compound & space group & case & expt. & method & remark & result \\
\hline
In$_{2}$Ga$_{4}$NP$_{4}$As & No. 1 & +1% equibiaxial strain in (100), other strain components zero & - & GFN1-xTB (tight binding) & - & mean in-plane stress, positive in tension 1.564 GPa \\
ScAsO4 & P2/c & - & - & PBEsol & - & shear modulus (Hill average) 85.38 GPa; Young's modulus (Hill average) 221.3 GPa; Poisson's ratio (Hill average) 0.296; longitudinal speed of sound in a polycrystal 7.721 km/s; transverse speed of sound in a polycrystal 4.155 km/s \\
BaSr$_{3}$Ni$_{4}$Si$_{4}$ & No. 107 & biaxially strained by +0.75% in the (100) plane & - & PBEsol & without LO-TO splitting & highest zone-center phonon 359 cm⁻¹ \\
Ba$_{2}$MgS$_{2}$Br$_{2}$ & No. 139 & - & - & PBEsol & - & electron effective mass 0.72 electron masses \\
GaAl$_{4}$As$_{5}$ & No. 82 & - & - & DD-PBE0 & - & calculated band gap 2.04 eV \\
Mo$_{6}$RuAg & No. 200 & - & - & r2SCAN & - & lattice constant a 4.994 Å; density 10.46 g/cm³; mean distance to the nearest neighbour 2.506 Å \\
CdZn$_{3}$Se$_{4}$ & No. 115 & - & - & LDA & - & formation energy -0.64 eV per atom \\
Ge$_{3}$Sc$_{2}$Se$_{2}$Te$_{4}$ & No. 160 & - & - & rVV10 & - & volume 28.1 Å³ per atom \\
HfV$_{2}$C$_{2}$ & No. 71 & - & - & HSE06 & without LO-TO splitting & highest zone-center phonon 710 cm⁻¹ \\
ScPdAs & No. 216 & - & - & SCAN & - & calculated smallest direct gap 0.651 eV \\
CsOsF$_{6}$ & No. 166 & strained +1.2% in shear between [1$\bar{1}$00] and [11$\bar{2}$0] & - & r2SCAN & - & lowest optical phonon at the zone centre (negative if imaginary) -38.72 cm⁻¹ \\
hexagonal close-packed Al & - & strained +1.2% in shear between [1$\bar{1}$00] and [0001] & - & HSE06 & - & density of states within about 0.2 eV of the Fermi level 0.372 states/eV per atom; mean Fermi velocity 16.49 10⁵ m/s; energy relative to the unstrained cell 0.370 meV/atom; shear stress 0.397 GPa \\
Ca$_{2}$La$_{4}$Sn$_{2}$CN & No. 139 & - & - & LDA & doubtful: the cell and its end members may not have kept one structure & energy of mixing from CaLa2SnN and CaLa2SnC in the P4/mmm structure -3.293 meV/atom \\
ScZr2MgN & P4/mmm & - & - & r2SCAN & - & density of states within about 0.2 eV of the Fermi level 0.444 states/eV per atom \\
monteponite (CdO) & - & - & volume 12.94 Å³/atom (diffraction) & PET-OMAD-S (machine-learned potential) & - & volume 13.0 Å³ per atom \\
WRh & No. 129 & - & - & r2SCAN & - & formation energy -0.03 eV per atom \\
CsRb$_{3}$K$_{2}$As$_{2}$ & No. 156 & pressure: 3 GPa & - & WC & - & calculated smallest direct gap 0.394 eV \\
ReB$_{2}$ & No. 166 & biaxially strained by +1.6% in the (10$\bar{1}$0) plane & - & r2SCAN & - & lowest optical phonon at the zone centre (negative if imaginary) 73.90 cm⁻¹ \\
Mg$_{3}$ZnO$_{4}$ & No. 156 & ε_[0001] = -1%, uniaxial & - & HSE06 & - & calculated band gap 3.77 eV \\
ScPd$_{2}$Ga$_{2}$ & No. 164 & - & - & r2SCAN & - & phonon-limited resistivity at 300 K 13.8 μΩ cm \\
MoP$_{2}$ & No. 12 & - & - & r2SCAN & - & volume 14.6 Å³ per atom \\
SrMoF6 & P312 & - & - & PET-OMat-S (machine-learned potential) & - & volume 17.9 Å³ per atom \\
NbTaAl & Imma & - & - & r2SCAN+SOC & - & density of states within about 0.2 eV of the Fermi level 0.662 states/eV per atom \\
WCoRu & No. 44 & - & - & PET-OMat-S (machine-learned potential) & - & bulk modulus 253 GPa \\